PBE run on zinc-blende ZnS, shear strain of +0.75% between the [001] and [110] directions finished: energy relative to the unstrained cell = 0.173 meV/atom, shear stress = 0.345 GPa
GW (G0W0 from PBE) run on Li2P3 (space group C2/m, monoclinic) finished: calculated smallest direct gap = 1.531 eV
GFN1-xTB (tight binding) run on theta-dinickel silicide, external pressure of 5 GPa finished: volume = 11.9 Å³ per atom [experiment: Ni2Si (P63/mmc) at ambient pressure: volume = 10.51 Å³/atom (diffraction)]
PET-MAD-S 1.6 (machine-learned potential) run on InGaP2 (space group P3m1, trigonal) finished: volume = 22.9 Å³ per atom
PBE run on B3 zinc(II) oxide finished: volume = 12.4 Å³ per atom [experiment: ZnO (P63mc): volume = 11.90 Å³/atom (298 K, diffraction)]
HSE06 run on WV3S4Te4 (space group P3m1, trigonal) finished: calculated band gap = 0.00 eV
optB88-vdW run on zirconium(IV) sulfide, freestanding sheet finished: mean in-plane Young's modulus of the sheet = 75.05 N/m
PBE run on Al6PAs3Sb2 (space group P3m1) finished: mean electron effective mass = 0.14 electron masses
PET-MAD-S 1.6 (machine-learned potential) run on Ca3NF3 (space group Pm-3m, cubic) finished: bulk modulus = 82 GPa
PBEsol run on SnSSe, sheet finished: ionization potential = 6.23 eV
MACE-MPA-0 (machine-learned potential) run on FeMnCdPb (space group P4mm), at 6 GPa finished: volume = 17.1 Å³ per atom
r2SCAN run on RbNiFeF6 (space group C2/c, monoclinic) finished: calculated gap between filled and empty bands at the mesh's k-points, which can be wider than the band gap (0 if under 0.1 eV) = 1.21 eV
vdW-DF-cx run on La2PtO4 (space group I4/mmm) finished: calculated band gap = 0.00 eV
PBEsol run on MnFe2Pd3Ni6 (space group Pmm2, orthorhombic), (001) biaxial strain, ε = +1.6% finished: longest distance from Mn to its first shell of neighbours = 2.603 Å, strain normal to the (001) plane = -1.824 %
HSE06@PBE run on YAlN2 (space group P3m1) finished: calculated smallest direct gap = 3.471 eV
HSEsol run on YBiIn2O6 (space group P-3m1, trigonal) finished: calculated band gap = 2.21 eV
r2SCAN+D3(BJ) run on indium tribromide (space group P-3m1, trigonal), external pressure of 12 GPa finished: density of states at the Fermi level = 0.077 states/eV per atom
MACE-MPA-0 (machine-learned potential) run on RuS2 (space group P-3m1) (remark: doubtful: it includes the strain energy of another functional's geometry) finished: energy relative to the pyrite structure = 340.7 meV/atom
PBEsol run on CsRbTiF6 (space group P3m1, trigonal) finished: formation energy = -3.30 eV per atom
SevenNet-0 (machine-learned potential) run on PTaO4 (space group Cmcm) finished: volume = 11.3 Å³ per atom
r2SCAN run on Au2In3Sn (space group R3m, rhombohedral) finished: volume = 24.0 Å³ per atom
WC run on SiGe (space group P63/mmc, hexagonal) finished: volume = 17.8 Å³ per atom
PBE run on LiPd7 (space group Fm-3m, cubic) finished: volume = 15.1 Å³ per atom
PET-OMat-S (machine-learned potential) run on HfTiSi2 (space group Pmc21, orthorhombic) finished: volume = 16.1 Å³ per atom